Simulation summary

At the HSE12s level, CO2 (No. 180) shows a theoretical electronic band gap of 9.21 eV. At the LMBJ level, NiGeO3 (R32) shows a theoretical electronic band gap of 3.23 eV. According to MS-B86bl, Cr4CP3 (No. 5) (at 4 GPa) has a theoretical electronic band gap of 0.00 eV. According to WC, Ca4Rh2Au2CN (I4/mmm) has a theoretical electronic band gap of 0.00 eV. According to PBEsol, HgSb2SeSCl2 (No. 8) (remark: doubtful) has a theoretical electronic band gap of 0.78 eV. According to r2SCAN+rVV10, CaRh2Sn7 (No. 139) has a theoretical electronic band gap of 0.00 eV. At the HSE06 level, BaSrScRuO6 (No. 216) (remark: not the ground state) shows a theoretical electronic band gap of 1.87 eV. According to BEEF-vdW, Cs2ZnSi (No. 63) (-1% biaxial strain in the (001) plane) has a theoretical electronic band gap of 0.71 eV. According to r2SCAN+D3(BJ), Zr3S2Te2Se2 (No. 1) (P1 order with 40% unlike pairs) has a theoretical electronic band gap of 0.29 eV. In experiments on unstrained BaZn2As2 (tetragonal ThCr2Si2-type (beta), I4/mmm), the band gap is 0.23 eV (ceramic, four-probe dc conductivity). According to TPSSh, BaZn2As2 (No. 164) (+2% biaxial strain in the (0001) plane, other dimensions held) has a theoretical electronic band gap of 0.66 eV. According to HSEsol, V2Se (No. 129) (+2.4% uniaxial strain along [001]) has a theoretical electronic band gap of 0.00 eV. At the MS2 level, HfZrSbAs (No. 156) shows a theoretical electronic band gap of 0.00 eV. According to PBEsol+DMFT, Ba2IrCuO6 (No. 87) (+3% biaxial strain in the (100) plane) has a theoretical electronic band gap of 0.00 eV. At the LDA level, Ag4Cu3Al (No. 139) (on the lattice of Pt4Cu3Al) shows a theoretical electronic band gap of 0.00 eV. When MoSe2 (P-6m2) is measured, the optical gap is 1.63 eV (film, 1 layer, 8 K, photoluminescence). According to DD-RSH-CAM, MoSe2 (No. 187) (at 1.5 GPa) has a theoretical electronic band gap of 1.71 eV. At the SCAN+rVV10 level, HfNbPtS6 (P3m1) (+2% uniaxial strain along [11-20]) shows a theoretical electronic band gap of 0.00 eV.